Simulation summary

HfSn₂O₆ (P-31m) by r2SCAN+D3(BJ) → lowest Γ-point phonon frequency excluding acoustic modes (imaginary reported as negative) 103.9 cm⁻¹, ⟨ε_∞⟩ 4.198, n_avg (long-wavelength limit, mean over directions) 2.049, extraordinary minus ordinary refractive index -0.069
Ga3Al2Bi3Sb2 (C2) by PBEsol → cell volume per atom 30.6 Å³ per atom
AuAsTe₄ (C2/m), -0.75% [100] uniaxial strain by PBEsol → DOS near E_F (about ±0.2 eV) 0.473 states/eV per atom, strain energy per atom 0.168 meV/atom, uniaxial normal stress (compression negative) -0.288 GPa
zinc-blende CdSe (F-43m) by PBEsol → cell volume per atom 28.2 Å³ per atom; vs measured: CdSe (P63mc): volume = 28.05 Å³/atom (diffraction)
rhombohedral LaGaO₃ (R-3c), +3.6% biaxial strain parallel to (0001), zero out-of-plane strain by WC → strain energy per atom 38.52 meV/atom, average of the two in-plane principal stresses (tension taken as positive) 13.29 GPa
Mg₂Hg₅Se₂Te₅ (R3m) by SevenNet-0 (machine-learned potential) → second-order elastic constant C44 8.77 GPa, ν (Hill average) 0.377, longitudinal wave speed c_L in a polycrystal 2.774 km/s, isotropic aggregate V_S 1.234 km/s, Θ_D (elastic) 127.9 K
β-MoB, under biaxial strain of +1% in the (010) plane by PET-OMat-S (machine-learned potential) → cell volume per atom 10.5 Å³ per atom; vs measured: unstrained MoB (I41/amd): volume = 10.23 Å³/atom (diffraction)
VTa₂W₃ (P4/mmm) by HSE06 (remark: doubtful: it includes the strain energy of another functional's geometry) → formation energy per atom -0.06 eV per atom
LaNi₂PN (Cmcm) by LDA → DOS near E_F (about ±0.2 eV) 0.650 states/eV per atom
TaRhNi₄ (F-43m), under biaxial strain of -0.75% in the (001) plane by PBEsol → DOS near E_F (about ±0.2 eV) 1.108 states/eV per atom, strain energy per atom 1.870 meV/atom, average of the two in-plane principal stresses (tension taken as positive) -3.489 GPa
BaAu2Ga2 (I4/mmm) by revTPSS (remark: doubtful: it includes the strain energy of another functional's geometry) → formation energy per atom -0.52 eV per atom
HfWN₂ (P-6m2) by PBEsol → B_0 272 GPa